Simulation summary

Crystal & Space group & Theory & Remark & E$_{form}$ [eV/atom] & measured \\
\hline
Sn3GeS4Se4 & P3m1 & PET-OMat-S+D3(BJ) (machine-learned potential) & - & -0.4 & - \\
1T-CrTe$_2$ & - & MACE-MPA-0 (machine-learned potential) & doubtful: it includes the strain energy of another functional's geometry & -0.2 & - \\
Ca$_2$AgGe & Amm2 & PET-OMAD-S (machine-learned potential) & - & -0.5 & - \\
GeSb$_2$Te$_4$ & R3m & r2SCAN+rVV10 & doubtful: it includes the strain energy of another functional's geometry & -0.1 & GeSb2Te4 (phase not stated): formation enthalpy -92 kJ/mol, or -0.136 eV/atom \\
SrPbNb$_2$O$_6$ & Fm-3m & r2SCAN & - & -2.6 & - \\
TiVO$_4$ & Cm & LDA & - & -3.1 & - \\
MgCdZn2O4 & Amm2 & revTPSS & doubtful: it includes the strain energy of another functional's geometry & -1.5 & - \\
Hf2Zr4CN5 & C2/m & PET-MAD-S 1.6 (machine-learned potential) & - & -1.9 & - \\
ordered Cd$_{0.4}$Hg$_{0.4}$Zn$_{0.2}$Te & R3m & rev-vdW-DF2 & - & -0.3 & - \\
alpha-AgF$_2$ & Pbca & LDA & doubtful: it includes the strain energy of another functional's geometry & -1.2 & formation enthalpy -360 kJ/mol (298 K) \\
ordered TiSe$_{0.5}$S$_{0.5}$ & P-6m2 & PW91 & doubtful: it includes the strain energy of another functional's geometry & -1.3 & - \\
Hf$_3$SnGe$_2$Si$_2$O$_{16}$ & P1 & MACE-MPA-0 (machine-learned potential) & - & -2.7 & - \\
MgHfZrO$_5$ & Amm2 & r2SCAN & doubtful: it includes the strain energy of another functional's geometry & -3.6 & - \\
Cu$_4$BiSb$_3$S$_8$ & Pm & PBEsol & - & -0.3 & - \\
CdSnGe2O7 & C2 & PBEsol & - & -1.6 & - \\
ordered AlP$_{0.5}$As$_{0.5}$ & Pmc2$_1$ & PBEsol & - & -0.5 & - \\
beta-Ge$_3$N$_4$ & - & PBE+D3(BJ) & doubtful: it includes the strain energy of another functional's geometry & -0.1 & Ge3N4 (phase not stated): formation enthalpy -15.1 kcal/mol (298 K) \\
RbAuI3 & C2/m & MACE-MPA-0 (machine-learned potential) & - & -0.8 & - \\
L12 AuCu3 & Pm-3m & PBEsol & - & 0.0 & formation enthalpy -28.45 kJ/mol (quoted from Orr) \\
BaSrHfPbO$_6$ & Pmmm & MACE-MPA-0 (machine-learned potential) & - & -2.7 & - \\
ordered Sr$_{0.5}$Ca$_{0.5}$H$_2$ & Pmn2$_1$ & PBEsol & doubtful: it includes the strain energy of another functional's geometry & -0.6 & - \\
ordered In$_{0.8}$Al$_{0.2}$P$_{0.4}$As$_{0.6}$ & I-4m2 & PBE+D3 & doubtful: it includes the strain energy of another functional's geometry & -0.3 & - \\
GaB$_2$N$_3$ & Imm2 & PET-OMat-S (machine-learned potential) & - & -0.8 & - \\
BiSb5Se2Te7 & Cm & rev-vdW-DF2 & - & -0.2 & - \\
BaPb3 & R-3m & LDA & - & -0.5 & formation enthalpy -42 kcal/mol (298 K) \\
Zr8C3N5 & Cmm2 & PBE & - & -1.5 & - \\
ordered SiSe$_{1.5}$S$_{0.5}$ & P1 & PBE+D3(BJ) & - & -0.5 & - \\
α-WB & - & r2SCAN+SOC & doubtful: it includes the strain energy of another functional's geometry & -0.3 & formation enthalpy -66.1 kJ/mol (tetragonal, 298 K) \\
GaInS$_3$ & R-3 & revPBE+D3(BJ) & - & -0.7 & - \\
cubic CaF$_2$ & - & PBEsol & doubtful: it includes the strain energy of another functional's geometry & -3.9 & formation enthalpy -1229.3 kJ/mol (fluorite, 298 K) \\
ordered ZnS$_{0.4}$Se$_{0.4}$Te$_{0.2}$ & Imm2 & PBEsol & - & -0.6 & - \\
ordered Cs$_{0.5}$Rb$_{2.5}$AuGe$_4$ & Pmm2 & LDA & - & -0.3 & - \\